First-principles data

r2SCAN run on MoRu2Al (space group No. 225) (remark: doubtful: it includes the strain energy of another functional's geometry) finished: ΔHf = -0.35 eV atom⁻¹
r2SCAN+D3(BJ) run on SnGe (space group F-43m), +1.6% biaxial strain in the (001) plane, other dimensions held finished: DOS near EF (about ±0.2 eV) = 0.017 states/eV per atom, strain energy Es = 5.561 meV/atom, mean in-plane stress (negative in compression) = 1.933 GPa
PBEsol run on bromellite (beryllium oxide) finished: a-axis lattice constant = 2.696 Å, c = 4.378 Å, density = 3.014 g/cm^3, average nearest-neighbor distance ⟨dNN⟩ = 1.646 Å, minimum first-shell distance around O = 1.646 Å, distance from O to its farthest first-shell neighbor = 1.654 Å; vs lab value: a = 2.698, c = 4.377 Å (bromellite (zincite type), 299 K, X-ray diffraction), density = 3.02 g/cm³ (theoretical density)
PBEsol run on rock-salt lead(II) sulfide finished: Poisson's ratio (Voigt–Reuss–Hill average) = 0.268, polycrystalline longitudinal sound velocity = 3.668 km/s, transverse acoustic velocity vT in polycrystalline form = 2.064 km/s, Debye temperature from elastic constants = 231.7 K; vs lab value: Poisson's ratio = 0.27 (polycrystal), longitudinal speed of sound = 3.77 km/s (galena), transverse speed of sound = 1900 m/s (300 K, ultrasonic pulse-echo), Debye temperature = 229 K (from elastic constants)
LDA run on antifluorite Mg2Ge (space group Fm-3m) finished: volume per atom = 21.3 Å^3/atom
LDA run on LuAu2 (space group No. 139) finished: computed band gap Eg = 0.00 eV
PBEsol run on rock-salt NaBr (space group Fm-3m), at 2 GPa (remark: without LO-TO splitting) finished: maximum zone-center phonon frequency (no LO-TO splitting) = 168 cm-1; vs lab value: NaBr (Fm-3m): highest zone-centre phonon = 135 cm⁻¹ (film, far-infrared transmission)
WC run on zinc-blende AlAs (space group F-43m), -0.8% biaxial strain in the (110) plane (remark: doubtful: the result may have an error that comes from the set-up or the analysis) finished: electron effective mass m* = 0.31 mₑ; vs lab value: unstrained AlAs (zinc blende, F-43m): electron mass = 0.71 m_e (density-of-states)
PET-OMAD-S (machine-learned potential) run on RuAl (ruthenium aluminide) (space group No. 194) (remark: without LO-TO splitting) finished: maximum zone-center phonon frequency (no LO-TO splitting) = 370 cm-1
PBEsol run on Na2CuO2 (space group I4/mmm) finished: ΔHf = -1.05 eV atom⁻¹
PET-OMAD-S (machine-learned potential) run on CaPb3Te4 (space group No. 221) finished: ΔHf = -0.69 eV atom⁻¹
PET-OMat-S (machine-learned potential) run on TaSbS2 (space group No. 187) finished: ΔHf = -0.77 eV atom⁻¹
r2SCAN run on Ru2CuNi (space group No. 156) finished: ab-plane ρ × λ = 6.732 10⁻¹⁶ Ω m², (ρλ)_c = 8.741 10⁻¹⁶ Ω m²
PBEsol run on α-tin, (001) in-plane biaxial strain of -3% finished: computed band gap Eg = 0.00 eV; vs lab value: unstrained Sn (Fd-3m): band gap = 0 eV (at an unstated temperature)
PBEsol run on Ta2GeSi3 (space group P4mm), on the lattice of W2GeSi3 finished: ab-plane electron-phonon resistivity at 300 K = 7.997 uOhm cm, 300 K lattice-scattering resistivity along c = 10.08 uOhm cm, electron-phonon coupling parameter = 0.252, electronic MFP λe (T = 300 K) = 15.13 nm; vs lab value: unstrained TaGe0.5Si1.5 (alloy, P6222): resistivity = 73 μΩ cm (298 K)
r2SCAN run on AgCuSn2 (space group No. 25) finished: computed band gap Eg = 0.00 eV
LDA run on zinc-blende beryllium selenide (space group No. 216), at p = 12 GPa finished: Poisson's ratio (Voigt–Reuss–Hill average) = 0.286, polycrystalline longitudinal sound velocity = 6.546 km/s, transverse acoustic velocity vT in polycrystalline form = 3.581 km/s, Debye temperature from elastic constants = 485.1 K
PBEsol run on LiGaSe2 (LGSe) (space group No. 122) (remark: without LO-TO splitting) finished: maximum zone-center phonon frequency (no LO-TO splitting) = 343 cm-1
HSE06@PBE run on BAlN2 (space group P3m1) finished: computed band gap Eg = 5.55 eV
PBEsol run on ordered Sc0.75In0.25N (space group No. 221) finished: G_Hill = 139.8 GPa, Young's modulus (Voigt–Reuss–Hill average) = 341.3 GPa, maximum zone-centre vibrational frequency of the computational cell = 531.8 cm-1, mixing energy relative to ScN and InN in the Fm-3m structure = 57.38 meV/atom, Poisson's ratio (Voigt–Reuss–Hill average) = 0.221, polycrystalline longitudinal sound velocity = 8.436 km/s
r2SCAN run on B2 MgY, +2.4% [110] uniaxial strain, lateral dimensions fixed finished: DOS near EF (about ±0.2 eV) = 1.122 states/eV per atom, Fermi-surface average of vF = 3.442 10⁵ m/s, strain energy Es = 4.449 meV/atom, stress along the uniaxial loading direction (positive for tension) = 2.142 GPa
rev-vdW-DF2 run on Heusler LiAg2Sn (space group No. 225) finished: volume per atom = 19.0 Å^3/atom; vs lab value: volume = 17.90 Å³/atom (293 K, diffraction)
PBEsol run on rock-salt ScS (space group Fm-3m) (remark: doubtful) finished: ρ(300 K) = 27.8 uOhm cm; vs lab value: resistivity = 20 μΩ cm (300 K)
r2SCAN run on B2NP (space group P-4m2), -1.5% biaxial strain in the (001) plane finished: hole effective mass (harmonic mean over directions) = 0.294 mₑ, strain energy Es = 6.883 meV/atom, mean in-plane stress (negative in compression) = -8.404 GPa
PBEsol run on GaB2N2P (space group No. 156) finished: hole effective mass (harmonic mean over directions) = 0.372 mₑ
PBEsol run on Sn2Ge (space group No. 225) finished: density = 6.372 g/cm^3, average nearest-neighbor distance ⟨dNN⟩ = 2.972 Å, a-axis lattice constant = 6.863 Å, ⟨dNN⟩ (Sn site, 4-fold coordination) = 2.972 Å
WC run on zinc-blende ZnS (space group F-43m), -1.5% biaxial strain in the (001) plane finished: electron effective mass m* = 0.17 mₑ; vs lab value: unstrained ZnS (zincblende, F-43m): electron mass = 0.34 m_e (average mass at zone centre)
MACE-MPA-0 (machine-learned potential) run on AuCuSn2 (space group No. 164) finished: G_Hill = 20.98 GPa, Young's modulus (Voigt–Reuss–Hill average) = 57.46 GPa, stiffness matrix element C11 = 94.42 GPa, stiffness matrix element C12 = 66.85 GPa, stiffness matrix element C13 = 52.49 GPa, stiffness matrix element C33 = 129.5 GPa
WC run on LaB6 (lanthanum hexaboride) (space group No. 221), at p = 2.5 GPa finished: DOS near EF (about ±0.2 eV) = 0.128 states/eV per atom
vdW-DF-cx run on delafossite silver indium oxide (space group No. 166), (0001) biaxial strain, ε∥ = +4.5%, ε⊥ = 0 finished: strain energy Es = 39.09 meV/atom, mean in-plane stress (negative in compression) = 8.340 GPa
SCAN run on GaP (gallium phosphide), (001) in-plane biaxial strain of -2.4% finished: electron effective mass m* = 0.31 mₑ; vs lab value: GaP (F-43m): electron mass = 0.25 m_e (n-type, cyclotron mass, B along [100], pulsed-field cyclotron resonance)
optB88-vdW run on SrSi (space group Cmcm) finished: DOS near EF (about ±0.2 eV) = 0.347 states/eV per atom